DFT results

At the PBEsol level, fluorite-type SrF2 shows a lowest optical phonon at the zone centre (negative if imaginary) of 213.1 cm⁻¹, a mean electronic relative permittivity of 2.280, a long-wavelength refractive index (mean over directions) of 1.510 and a birefringence (extraordinary less ordinary index) of 0.000. In the lab, it shows an electronic permittivity of 2.07 (on a single crystal) and a refractive index of 1.43 (single crystal, at 1064 nm).

According to LDA, cubic SrTiO3 [Pm-3m] (-1% uniaxial strain along [001]) has a lowest optical phonon at the zone centre (negative if imaginary) of -59.62 cm⁻¹ and a mean electronic relative permittivity of 6.313. In experiments on unstrained SrTiO3 (Pm-3m), the electronic permittivity is 6.2 (from n squared).

According to GFN1-xTB (tight binding), IrCo3Si4 [R3] (-3% biaxial strain in the (0001) plane, other dimensions held) has a lowest optical phonon at the zone centre (negative if imaginary) of 144.9 cm⁻¹.

At the SevenNet-l3i5 (machine-learned potential) level, NbTaHfSi3 [I4mm] shows a lowest optical phonon at the zone centre (negative if imaginary) of 34.25 cm⁻¹.